Al3PBiSb [P3m1]; SCAN; Voigt–Reuss–Hill shear modulus 32.99 GPa; E_VRH 83.53 GPa; single-crystal elastic constant C11 107.2 GPa; single-crystal elastic constant C12 37.15 GPa; single-crystal elastic constant C13 30.88 GPa; single-crystal elastic constant C33 123.7 GPa
N7Nb6Zr [R-3m]; PET-OMat-S (machine-learned potential); Voigt–Reuss–Hill shear modulus 90.35 GPa; E_VRH 243.1 GPa; single-crystal elastic constant C11 373.7 GPa; single-crystal elastic constant C12 188.7 GPa; single-crystal elastic constant C13 224.0 GPa; single-crystal elastic constant C33 332.9 GPa
rock-salt scandium nitride [Fm-3m]; RPBE+SOC; Voigt–Reuss–Hill shear modulus 147.9 GPa; E_VRH 351.5 GPa; single-crystal elastic constant C11 357.4 GPa; single-crystal elastic constant C12 102.9 GPa; single-crystal elastic constant C44 163.6 GPa; ν_VRH 0.188
WZ indium phosphide; DFT-PBE; Voigt–Reuss–Hill shear modulus 31.34 GPa; E_VRH 80.18 GPa; single-crystal elastic constant C11 105.9 GPa; single-crystal elastic constant C12 43.19 GPa; single-crystal elastic constant C13 31.40 GPa [measured: InP (F-43m): shear modulus = 34 GPa, Young's modulus = 89 GPa]
C3GeSn4 [P-43m]; PET-MAD-S 1.6 (machine-learned potential); Voigt–Reuss–Hill shear modulus 51.78 GPa; E_VRH 132.5 GPa; single-crystal elastic constant C11 147.8 GPa; single-crystal elastic constant C12 76.70 GPa; single-crystal elastic constant C44 66.62 GPa; ν_VRH 0.280
Co3IrSi4 [R3]; DFT-PBEsol; Voigt–Reuss–Hill shear modulus 106.6 GPa; E_VRH 279.6 GPa; single-crystal elastic constant C11 381.9 GPa; single-crystal elastic constant C12 174.4 GPa; single-crystal elastic constant C13 172.3 GPa; single-crystal elastic constant C33 424.7 GPa
MoTi [Pm-3m], lattice fixed to that of NbTi; PET-OMAD-S (machine-learned potential); Voigt–Reuss–Hill shear modulus 12.15 GPa; E_VRH 35.25 GPa; single-crystal elastic constant C11 159.9 GPa; single-crystal elastic constant C12 97.24 GPa; single-crystal elastic constant C44 5.64 GPa; ν_VRH 0.450
In3N7Sc4 [R-3m], 43% unlike-species pairs, R-3m ordering; PET-OMAD-S (machine-learned potential); Voigt–Reuss–Hill shear modulus 108.2 GPa; E_VRH 272.0 GPa; energy relative to the ordered R3m structure 8.033 meV per atom; ν_VRH 0.257; longitudinal sound speed in the polycrystalline material 7.256 km s⁻¹; S-wave velocity of the polycrystalline material 4.148 km s⁻¹
Ca2CoO6V [P4/mmm]; SevenNet-0 (machine-learned potential); Voigt–Reuss–Hill shear modulus 60.31 GPa; E_VRH 158.1 GPa; single-crystal elastic constant C11 207.6 GPa; single-crystal elastic constant C12 101.9 GPa; single-crystal elastic constant C13 99.32 GPa; single-crystal elastic constant C33 235.2 GPa
MnZn5O6 [P3m1]; PET-OMat-S (machine-learned potential); Voigt–Reuss–Hill shear modulus 39.38 GPa; E_VRH 106.7 GPa; single-crystal elastic constant C11 180.2 GPa; single-crystal elastic constant C12 100.7 GPa; single-crystal elastic constant C13 88.54 GPa; single-crystal elastic constant C33 190.2 GPa
LaYO3 (lanthanum yttrium oxide) [P3m1]; DFT-PBEsol; Voigt–Reuss–Hill shear modulus 40.02 GPa; E_VRH 109.1 GPa; single-crystal elastic constant C11 225.0 GPa; single-crystal elastic constant C12 144.8 GPa; single-crystal elastic constant C13 89.97 GPa
Ga4S2SeTe [R3m]; SevenNet-0+D3(BJ) (machine-learned potential); Voigt–Reuss–Hill shear modulus 11.66 GPa; E_VRH 29.54 GPa; single-crystal elastic constant C11 54.52 GPa; single-crystal elastic constant C12 18.16 GPa; single-crystal elastic constant C13 8.10 GPa; single-crystal elastic constant C33 27.06 GPa
GeO8Si2W [Pmmm]; PET-OMat-S (machine-learned potential); Voigt–Reuss–Hill shear modulus 116.5 GPa; E_VRH 297.7 GPa; ν_VRH 0.278; longitudinal sound speed in the polycrystalline material 7.741 km s⁻¹; S-wave velocity of the polycrystalline material 4.294 km s⁻¹; θ_D from elastic constants 668.8 K
BaSrZr2O6 [P4/mmm]; rigid-ion Morse (force field); Voigt–Reuss–Hill shear modulus 101.7 GPa; E_VRH 257.0 GPa; single-crystal elastic constant C11 387.0 GPa; single-crystal elastic constant C12 78.62 GPa; single-crystal elastic constant C13 77.21 GPa; single-crystal elastic constant C33 387.9 GPa
zinc-blende mercury selenide; PBE+D3(BJ); Voigt–Reuss–Hill shear modulus 12.47 GPa; E_VRH 34.45 GPa; single-crystal elastic constant C11 56.74 GPa; single-crystal elastic constant C12 44.29 GPa; single-crystal elastic constant C44 19.80 GPa; ν_VRH 0.382 [measured: shear modulus = 14.8 GPa (isotropic average of measured elastic constants), C11 = 69 GPa (0 K, 10 MHz ultrasonic pulse-echo), C12 = 51.05 GPa (0 K, 10 MHz ultrasonic pulse-echo), C44 = 22 GPa (at 300 K, by pulse-echo sound-velocity measurements), Poisson's ratio = 0.361 (isotropic average of measured elastic constants)]
C2HfMo2Nb [P3m1]; PET-OMat-S (machine-learned potential); Voigt–Reuss–Hill shear modulus 89.48 GPa; E_VRH 235.5 GPa; single-crystal elastic constant C11 381.7 GPa; single-crystal elastic constant C12 118.6 GPa; single-crystal elastic constant C13 137.7 GPa; single-crystal elastic constant C33 365.4 GPa
GeWO5 [Amm2]; PET-OMat-S (machine-learned potential); Voigt–Reuss–Hill shear modulus 78.39 GPa; E_VRH 203.1 GPa; maximum phonon frequency at Γ (simulation cell) 914.1 cm-1; ν_VRH 0.295; longitudinal sound speed in the polycrystalline material 6.636 km s⁻¹; S-wave velocity of the polycrystalline material 3.575 km s⁻¹
CoMgO2 [P3m1]; rigid-ion Morse (force field) (remark: not the ground state); Voigt–Reuss–Hill shear modulus 31.42 GPa; E_VRH 86.55 GPa; single-crystal elastic constant C11 170.6 GPa; single-crystal elastic constant C12 111.3 GPa; single-crystal elastic constant C13 98.66 GPa; single-crystal elastic constant C33 124.2 GPa
GeMgO4Zn [I212121]; MACE-MPA-0 (machine-learned potential); Voigt–Reuss–Hill shear modulus 37.40 GPa; E_VRH 100.2 GPa; ν_VRH 0.340; longitudinal sound speed in the polycrystalline material 6.024 km s⁻¹; S-wave velocity of the polycrystalline material 2.966 km s⁻¹; θ_D from elastic constants 425.8 K
Ge4HfO8Sn [P2/m]; MACE-MPA-0 (machine-learned potential) (remark: doubtful: it relaxed to a cell whose proportions differ from the given one's by over 8%); Voigt–Reuss–Hill shear modulus 21.29 GPa; E_VRH 56.84 GPa; ν_VRH 0.335; longitudinal sound speed in the polycrystalline material 3.968 km s⁻¹; S-wave velocity of the polycrystalline material 1.978 km s⁻¹; θ_D from elastic constants 264.4 K
wurtzite aluminum nitride [P63mc]; PET-OMat-S (machine-learned potential); Voigt–Reuss–Hill shear modulus 123.0 GPa; E_VRH 303.3 GPa; single-crystal elastic constant C11 375.3 GPa; single-crystal elastic constant C12 124.7 GPa; single-crystal elastic constant C13 85.63 GPa; single-crystal elastic constant C33 363.4 GPa [measured: shear modulus = 131 GPa, Young's modulus = 330 GPa (hexagonal), C11 = 410.5 GPa (single crystal, ultrasonic pulse-echo), C12 = 140 GPa, C13 = 100 GPa (wurtzite, 300 K), C33 = 395 GPa (wurtzite)]
AlGa2S6Sc [R3]; SevenNet-l3i5+D3(BJ) (machine-learned potential); Voigt–Reuss–Hill shear modulus 27.95 GPa; E_VRH 76.18 GPa; single-crystal elastic constant C11 146.4 GPa; single-crystal elastic constant C12 78.17 GPa; single-crystal elastic constant C13 60.41 GPa; single-crystal elastic constant C33 144.1 GPa
fcc copper; DFT (LDA) (remark: doubtful); Voigt–Reuss–Hill shear modulus 65.77 GPa; E_VRH 177.7 GPa; single-crystal elastic constant C11 243.4 GPa; single-crystal elastic constant C12 175.9 GPa; single-crystal elastic constant C44 102.5 GPa; ν_VRH 0.351 [measured: shear modulus = 46 GPa (99.90% pure), Young's modulus = 117 GPa (fcc), C11 = 168.4 GPa (fcc), C12 = 121.4 GPa (fcc), C44 = 75.8 GPa (fcc, single crystal, listed beside 0 K calculations), Poisson's ratio = 0.35 (fcc, 293 K)]
wurtzite GeSi; DFT-PBE; Voigt–Reuss–Hill shear modulus 54.96 GPa; E_VRH 132.5 GPa; E − E(Pmm2) 16.61 meV per atom